Computed values

Task: estimate the PET-OMAD-S (machine-learned potential) result for intermetallic SrMgZn2Ga2 (space group P-3m1, no. 164).
Answer: lowest optical phonon at the zone centre (negative if imaginary) 62.63 cm⁻¹

Q: What does PBEsol give for potassium silver fluoride (KAgF6) (space group R-3m, no. 166) (pressure: 3 GPa)?
A: The static permittivity is 5.2.

Task: estimate the r2SCAN result for intermetallic ZrWTi2 (space group Fm-3m, no. 225).
Answer: volume 17.6 Å³/atom

Q: What does PBEsol give for ordered Hf0.5Ti0.5Ag (space group P4mm, no. 99)?
A: The phonon-limited resistivity at 300 K is 16.3 μΩ cm.

Q: What does PBE0 give for Al2SiS (space group I-42d, no. 122) (-1% [100] uniaxial strain)?
A: The calculated smallest direct gap is 2.816 eV.

Q: What does BLYP give for cubic antiperovskite Ca3GeO (space group Pm-3m)?
A: The volume is 21.9 Å³/atom.
Experimentally, it has a volume of 21.14 Å³/atom (diffraction).

Task: estimate the AM05 result for LiNa2AsSe4 (space group I-4, no. 82).
Answer: mean electron mass 0.87 m_e

Q: What does LDA give for intermetallic NbW (space group Cmme, no. 67)?
A: The volume is 16.1 Å³/atom.

Q: What does SevenNet-l3i5 (machine-learned potential) give for BaSrAg4Ge2Si2 (space group Amm2) (+3% biaxial strain in the (001) plane)?
A: The volume is 22.7 Å³/atom.

Task: estimate the HSE06+D3(BJ) result for cadmium gallium telluride (CdGa2Te4) (space group R-3m, no. 166).
Answer: volume 30.0 Å³/atom
Experiment gives CdGa2Te4 (I-4) a volume of 31.32 Å³/atom (diffraction).

Task: estimate the r2SCAN result for gallium aluminum nitride (Ga5AlN6) (space group Pmm2, no. 25).
Answer: lattice constant a 3.166 Å, lattice constant b 9.499 Å, lattice constant c 4.474 Å, density 5.673 g/cm³ and mean distance to the nearest neighbour 1.926 Å

Task: estimate the PET-OMAD-S (machine-learned potential) result for intermetallic RuRh2Al3 (space group P4/mmm, no. 123) (remark: without LO-TO splitting).
Answer: top optical phonon 378 cm-1

Task: estimate the PBEsol result for zirconium niobium aluminum carbide (ZrNb3Al2C2) (space group P3m1, no. 156) (remark: doubtful: the average over energy may be far from the value at the Fermi level itself, and can even change the other way).
Answer: density of states within about 0.2 eV of the Fermi level 0.391 states/eV per atom

Q: What does PBEsol give for intermetallic Mg2Pt3Zn3 (space group Amm2, no. 38)?
A: The energy of formation is -0.61 eV/atom.

Task: estimate the LDA result for Cd4ZnSTe4 (space group R3m) (-1.5% biaxial strain in the (11-20) plane).
Answer: calculated smallest direct gap 0.254 eV

Task: estimate the PBEsol result for GeSiS4 (space group I-4).
Answer: shear modulus (Hill average) 16.71 GPa, Young's modulus (Hill average) 40.72 GPa, elastic constant C11 47.48 GPa, elastic constant C12 -2.35 GPa and elastic constant C13 24.50 GPa

Task: estimate the PBEsol result for Pd3GeSi2 (space group P4/mmm).
Answer: density of states within about 0.2 eV of the Fermi level 0.398 states/eV per atom, Drude plasma energy (mean over directions) 6.122 eV, Drude plasma energy (in the basal plane) 6.346 eV, Drude plasma energy (along c) 5.647 eV, resistivity times mean free path, ρλ (mean over directions) 10.31 10⁻¹⁶ Ω m² and resistivity times mean free path, ρλ (in the basal plane) 9.598 10⁻¹⁶ Ω m²

Task: estimate the PBEsol result for intermetallic MgCdInBi (space group Pmmm, no. 47) (remark: without LO-TO splitting).
Answer: top optical phonon 177 cm-1

Q: What does PET-OMAD-S (machine-learned potential) give for intermetallic Sr3Zn4 (space group Immm, no. 71)?
A: The energy of formation is -0.18 eV/atom.

Q: What does r2SCAN give for Li2KSbS4 (space group I-42m, no. 121)?
A: The mean electronic relative permittivity is 4.118, the long-wavelength refractive index (mean over directions) is 2.029 and the birefringence (extraordinary less ordinary index) is -0.003.

Task: estimate the HSEsol result for Mg5SeTe4 (space group I-4m2).
Answer: calculated band gap 2.94 eV

Task: estimate the r²SCAN+rVV10 result for intermetallic PdZn (space group P213, no. 198).
Answer: volume 14.2 Å³/atom
As measured, PdZn (P4/mmm) has a volume of 14.06 Å³/atom (diffraction).

Q: What does LDA (VWN) give for intermetallic RhPb2 (space group Fm-3m, no. 225)?
A: The density of states within about 0.2 eV of the Fermi level is 0.518 states/eV per atom and the mean Fermi velocity is 7.275 10⁵ m/s.

Task: estimate the r2SCAN result for beryllium mercury telluride (BeHg2Te3) (space group Cmc21, no. 36).
Answer: mean electron mass 0.07 m_e

Q: What does r2SCAN give for TiSiO4 (space group Cmmm, no. 65) (remark: doubtful: two programs disagree under PBEsol)?
A: The static permittivity is 61.9.
In the lab, Ti0.5Si0.5O2 (alloy) shows a static permittivity of 23 (sol-gel film calcined at 600 C, 0.5 kHz to 13 MHz, approximate).

Q: What does r²SCAN+D3(BJ) give for indium aluminum telluride (InAlTe3) (space group C2/m, no. 12)?
A: The energy of formation is -0.39 eV/atom.

Q: What does PET-MAD-S 1.6 (machine-learned potential) give for intermetallic Sc5Rh (space group C2/m, no. 12)?
A: The shear modulus (Hill average) is 33.69 GPa, the Young's modulus (Hill average) is 85.93 GPa, the Poisson's ratio (Hill average) is 0.275, the longitudinal speed of sound in a polycrystal is 5.139 km/s, the transverse speed of sound in a polycrystal is 2.862 km/s and the elastic Debye temperature is 338.4 K.

Q: What does HSE06 give for Al2In3P4Sb (space group Imm2, no. 44) (+1.6% [100] uniaxial strain)?
A: The calculated band gap is 1.31 eV.

Task: estimate the PBEsol result for intermetallic YRuIr (space group Imma, no. 74) (under biaxial strain of +3% in the (001) plane) (remark: without LO-TO splitting).
Answer: top optical phonon 231 cm-1

Q: What does HISS give for bismuth tantalum oxide (BiTaO4) (space group Cmc21, no. 36)?
A: The calculated band gap is 4.75 eV.
Experiment gives BiTaO4 (P-1) a band gap of 3.06 eV (powder, UV-vis diffuse reflectance).

Q: What does PET-OMat-S (machine-learned potential) give for indium gallium aluminum antimonide (In2GaAl2Sb5) (space group R3m, no. 160) (pressure: 1 GPa)?
A: The lowest optical phonon at the zone centre (negative if imaginary) is 25.29 cm⁻¹.

Task: estimate the LDA result for yttrium scandium aluminum nitride (YSc5AlN7) (space group R3m, no. 160) (remark: doubtful: it includes the strain energy of another functional's geometry).
Answer: energy of formation -2.18 eV/atom